First-principles data

| formula | symmetry | system | theory | result | measured |
|---|---|---|---|---|---|
| AlGa4N3O3 | Pmm2 | - | r2SCAN | mean electron effective mass 0.27 electron masses | - |
| Pt3Mg | Pm-3m | - | AM05 | volume 14.8 Å³ per atom | Pt3Mg (P4/mmm): volume = 14.00 Å³/atom (diffraction) |
| Ca6Se3O2 | C2/m | under biaxial strain of +0.5% in the (001) plane | evGW@r2SCAN | calculated band gap 1.70 eV | - |
| Nb3Ru | Fm-3m | - | mBEEF | density of states within about 0.2 eV of the Fermi level 0.580 states/eV per atom; mean Fermi velocity 5.463 10⁵ m/s | - |
| PbB2ZrS6 | R-3 | - | r2SCAN | formation energy -0.86 eV per atom | - |
| Nb2TiSiC4 | P3m1 | +0.8% uniaxial deformation along [11-20] | HSE06 | density of states within about 0.2 eV of the Fermi level 0.316 states/eV per atom; energy relative to the unstrained cell 0.442 meV/atom; uniaxial stress, positive in tension 1.333 GPa | - |
| Cd3HgTe4 | Amm2 | - | PBEsol | density 6.004 g/cm³; mean distance to the nearest neighbour 2.791 Å; lattice constant a 4.612 Å; lattice constant b 11.19 Å; lattice constant c 11.23 Å; mean distance from Cd to its 4 nearest neighbours 2.820 Å | - |
| PdNi2Ga | P4/mmm | -1.6% biaxial strain in the (110) plane | r2SCAN | strain normal to the (110) plane 1.439 % | - |